Simulation summary

formula; space group; case; theory; remark; calculated smallest direct gap [eV]; experiment
PbSnS₂; R3m; on the lattice of CdSnS2; r2SCAN meta-GGA; doubtful: the gap is so narrow that the bands may be crossed or inverted; 0.424; -
Zn₄S₃Se; P3m1; +1% biaxial strain in the (0001) plane; PBE0@PBE; -; 3.198; -
Pb₂SnO₄; I4/mmm; -; DFT (PBEsol); -; 1.953; -
SiO₂; Pccn; +2% biaxial strain in the (100) plane; DFT-LDA; -; 5.378; unstrained SiO2 (P42/mnm): optical gap 8.75 eV (single crystal, 290 K, optical absorption threshold)